{"compound": "V3Si2 (vanadium silicide)", "space_group": "P4/mbm", "method": "r2SCAN meta-GGA", "volume [Å³/atom]": 13}
{"compound": "stibnite Sb2S3", "space_group": "Pnma", "system": "+3% biaxial strain in the (001) plane", "method": "r²SCAN+D4", "volume [Å³/atom]": 26, "expt.": "unstrained Sb2S3 (Pnma): volume = 24.36 Å³/atom (diffraction)"}
{"compound": "Bi3S3O2", "space_group": "I4/mmm", "system": "+1.5% uniaxial strain parallel to [100]", "method": "HSE06+D3(BJ)", "volume [Å³/atom]": 20, "expt.": "unstrained Bi3S3O2 (I4/mmm): volume = 20.31 Å³/atom (diffraction)"}
{"compound": "Ni3GaSi2 (nickel gallium silicide)", "space_group": "P6/mmm", "method": "AM05", "volume [Å³/atom]": 13}
{"compound": "intermetallic Mg3Rh2CuIn3", "space_group": "P-62m", "method": "MS2", "volume [Å³/atom]": 17}
{"compound": "InAl2N3 (indium aluminum nitride)", "space_group": "I-4m2", "system": "+3% uniaxial strain parallel to [110]", "method": "PET-MAD-S 1.6 (machine-learned potential)", "volume [Å³/atom]": 12}
{"compound": "intermetallic SrCo2Al9", "space_group": "P6/mmm", "method": "r2SCAN meta-GGA", "volume [Å³/atom]": 17}
{"compound": "ordered Hf0.5Zr0.5Re2", "space_group": "F-43m", "method": "HSE06 hybrid DFT", "volume [Å³/atom]": 17}
{"compound": "Al2InSeS2", "space_group": "C2/m", "method": "rVV10", "volume [Å³/atom]": 25}
{"compound": "B4N2PAs", "space_group": "P3m1", "system": "external pressure of 12 GPa", "method": "TM", "volume [Å³/atom]": 9}
{"compound": "cinnabar-type HgSe", "space_group": "P3221", "method": "HSE06+D3(BJ)", "volume [Å³/atom]": 25, "expt.": "HgSe (F-43m): volume = 28.07 Å³/atom (diffraction)"}
{"compound": "cubic Na3SbS4", "method": "DFT (PBEsol)", "volume [Å³/atom]": 22, "expt.": "Na3SbS4 (P-421c): volume = 23.39 Å³/atom (diffraction)"}
{"compound": "In2PSb", "space_group": "C2/m", "method": "DFT (PBEsol)", "volume [Å³/atom]": 24}
{"compound": "intermetallic Mg2ScAg3", "space_group": "P4/mmm", "method": "GAM", "volume [Å³/atom]": 20}
{"compound": "B3AlN3As", "space_group": "Pm", "method": "MACE-MPA-0 (machine-learned potential)", "remark": "doubtful: it relaxed to a cell whose proportions differ from the given one's by over 8%", "volume [Å³/atom]": 11}
{"compound": "BaCaCd2Ag2", "space_group": "P-3m1", "method": "DFT (PBEsol)", "volume [Å³/atom]": 27}
{"compound": "Cu3Ir4Pb2", "space_group": "P-3m1", "method": "MACE-MPA-0 (machine-learned potential)", "volume [Å³/atom]": 16}
{"compound": "B4PAsSb2", "space_group": "I-42m", "system": "-1.5% isotropic strain within the (001) plane", "method": "DFT (PBEsol)", "volume [Å³/atom]": 15}
{"compound": "Sn4SiGe5", "space_group": "Imm2", "method": "DFT (PBEsol)", "volume [Å³/atom]": 27}
{"compound": "intermetallic Ta3Mo5", "space_group": "P4mm", "method": "r2SCAN meta-GGA", "volume [Å³/atom]": 16}
{"compound": "orthorhombic MgSiN2", "system": "-1.2% uniaxial strain parallel to [100]", "method": "MACE-MPA-0 (machine-learned potential)", "volume [Å³/atom]": 11}
{"compound": "Al2Ga3As4Sb", "space_group": "Imm2", "method": "GFN1-xTB (tight binding)", "volume [Å³/atom]": 24}
{"compound": "TaN (tantalum nitride)", "space_group": "P-62m", "method": "optB86b-vdW", "volume [Å³/atom]": 11, "expt.": "volume = 11.34 Å³/atom (diffraction)"}
{"compound": "Fe2CrCSn", "space_group": "P4/mmm", "system": "-1.5% uniaxial strain parallel to [001]", "method": "DFT (PBEsol)", "volume [Å³/atom]": 11}